Computed values

When a neutral vacant indium site in YInGeS4 (P21) (28-atom cell) is calculated with HSE06, the theoretical largest energy gap near the Fermi level is 1.880 eV and the theoretical HOMO-LUMO energy gap ΔE_HL is 0.000 eV.
When a neutral H interstitial in Mg3MoO6 (R-3) (40-atom cell) is calculated with HSE06, the theoretical largest energy gap near the Fermi level is 2.563 eV, the theoretical HOMO-LUMO energy gap ΔE_HL is 1.476 eV and the total magnetic moment per cell is 1 μ_B.
When SrBi2O6 (P-31m) is calculated with LDA+U, the theoretical largest energy gap near the Fermi level is 1.273 eV and the theoretical HOMO-LUMO energy gap ΔE_HL is 1.273 eV. In the lab, it shows a band gap of 1.93 eV (PbSb2O6 type).
We ran HSE06 on a neutral vacant nickel site in Li3SbNi2O6 (C2/m) (36-atom cell) (remark: doubtful) and found that its theoretical largest energy gap near the Fermi level is 1.200 eV.
When indium on the magnesium site (4-fold site) in Mg3BN3 (magnesium boronitride) (P4/mmm) (1 in 24) is calculated with HSE06, the theoretical largest energy gap near the Fermi level is 1.045 eV and the theoretical HOMO-LUMO energy gap ΔE_HL is 0.000 eV.
When a neutral hydrogen interstitial in ordered AlAs0.5Sb0.5 (Pmm2) (48-atom cell) is calculated with HSE06, the theoretical largest energy gap near the Fermi level is 0.868 eV and the theoretical HOMO-LUMO energy gap ΔE_HL is 0.000 eV.
We ran r2SCAN+rVV10 on chromium on the cobalt site in Cu2CoSiO5 (C2/m) (1 in 4) and found that its theoretical largest energy gap near the Fermi level is 0.374 eV and its theoretical HOMO-LUMO energy gap ΔE_HL is 0.000 eV.
When AgAlGeSe4 (I-4) is calculated with PBEsol, the theoretical largest energy gap near the Fermi level is 1.332 eV and the theoretical HOMO-LUMO energy gap ΔE_HL is 1.332 eV. Measurements on AgAlGeSe4 (phase not stated) find a band gap of 2.02 eV.
When zinc on the aluminum site in ScAlTa2O8 (P2/m) (1 in 4) is calculated with r2SCAN, the theoretical largest energy gap near the Fermi level is 2.885 eV and the theoretical HOMO-LUMO energy gap ΔE_HL is 0.000 eV.
We ran DD-r2SCANH on titanium on the lanthanum site in NaLa2FeO6 (R-3) (1 in 6) (remark: doubtful) and found that its theoretical largest energy gap near the Fermi level is 1.741 eV.
When silicon on the antimony site in NaBeSb (P63/mmc) (1 in 8) is calculated with HSE06, the theoretical largest energy gap near the Fermi level is 1.296 eV and the theoretical HOMO-LUMO energy gap ΔE_HL is 0.000 eV.
We ran HSE06+D3(BJ) on Ga5Al3Se5S3 (P3m1) and found that its theoretical largest energy gap near the Fermi level is 1.739 eV and its theoretical HOMO-LUMO energy gap ΔE_HL is 1.739 eV.
When antimony on the indium site (site 1 of 2) in cubic diindium trioxide (1 in 16) is calculated with mBJ, the theoretical largest energy gap near the Fermi level is 1.937 eV and the theoretical HOMO-LUMO energy gap ΔE_HL is 1.398 eV. Experiment gives undoped In2O3 (Ia-3) a band gap of 2.8 eV (indirect).
When a neutral vacant germanium site in Cs2Hg3Ge2S8 (P-1) (30-atom cell) is calculated with evGW@r2SCAN, the theoretical largest energy gap near the Fermi level is 3.162 eV and the theoretical HOMO-LUMO energy gap ΔE_HL is 3.162 eV.
We ran HSE06 on V substituting for Ag in Ag2CdGeS4 (Pmn21) (1 in 8) (remark: doubtful: the moment doesn't fit the electron count, so bands are partly filled on this k-mesh) and found that its theoretical largest energy gap near the Fermi level is 0.501 eV, its theoretical HOMO-LUMO energy gap ΔE_HL is 0.000 eV, its total magnetic moment per cell is 3.75 μ_B and its highest spin magnetic moment among all atomic sites is 2.670 μ_B. Measurements on undoped Ag2CdGeS4 (orthorhombic, Pna2_1, Pna21) find a band gap of 2.32 eV.
When lead on the aluminum site in AlSb (aluminium antimonide) (1 in 27) is calculated with HSE06 (remark: doubtful: the k-mesh, or the interpolation on it, may be too coarse), the theoretical largest energy gap near the Fermi level is 0.400 eV, the total magnetic moment per cell is 1 μ_B and the highest spin magnetic moment among all atomic sites is 0.112 μ_B. Measurements on undoped AlSb (F-43m) find a band gap of 1.6 eV.
We ran HSE03 on tellurium on the iodine site (site 1 of 4) in NaCa2TlI6 (Amm2) (1 in 18) and found that its theoretical largest energy gap near the Fermi level is 2.714 eV, its theoretical HOMO-LUMO energy gap ΔE_HL is 0.863 eV, its total magnetic moment per cell is 1 μ_B and its highest spin magnetic moment among all atomic sites is 0.453 μ_B.
We ran r2SCAN+rVV10 on boron on a lattice site (site 7 of 9) in Si (elemental silicon) (P21/m) (1 in 36) and found that its theoretical largest energy gap near the Fermi level is 0.948 eV and its theoretical HOMO-LUMO energy gap ΔE_HL is 0.000 eV. In experiments on undoped Si (phase not stated), the band gap is 1.17 eV (near 0 K).
When a neutral vacant germanium site in a sheet of AlGeTe3 (40-atom cell) is calculated with PBEsol (remark: doubtful: the moment doesn't fit the electron count, so bands are partly filled on this k-mesh), the theoretical largest energy gap near the Fermi level is 0.740 eV and the theoretical HOMO-LUMO energy gap ΔE_HL is 0.000 eV.
We ran HSE06 on S substituting for P in In2Al2PAs3 (P-4m2) (1 in 4) and found that its theoretical largest energy gap near the Fermi level is 1.373 eV and its theoretical HOMO-LUMO energy gap ΔE_HL is 0.000 eV.
When gallium on the zinc site in ZnTe (zinc telluride) (P6422) (1 in 12) is calculated with r2SCAN, the theoretical largest energy gap near the Fermi level is 0.419 eV and the theoretical HOMO-LUMO energy gap ΔE_HL is 0.000 eV. Experimentally, undoped ZnTe (cubic, F-43m) has a band gap of 2.26 eV (300 K).
When cadmium on the zinc site in RbZnInAs2 (C2/m) (1 in 6) is calculated with DD-r2SCANH, the theoretical largest energy gap near the Fermi level is 1.260 eV and the theoretical HOMO-LUMO energy gap ΔE_HL is 1.260 eV.
We ran HSE06 on Bi substituting for Te (site 2 of 2) in Ba4SeTe3 (Pmmm) (1 in 12) and found that its theoretical largest energy gap near the Fermi level is 0.961 eV, its total magnetic moment per cell is 1 μ_B and its highest spin magnetic moment among all atomic sites is 0.345 μ_B.
When Zn3Ta2O8 (C2/c) is calculated with DD-r2SCANH, the theoretical largest energy gap near the Fermi level is 6.255 eV and the theoretical HOMO-LUMO energy gap ΔE_HL is 6.255 eV. When it is measured, the band gap is 4.5 eV (powder, UV-Vis diffuse reflectance).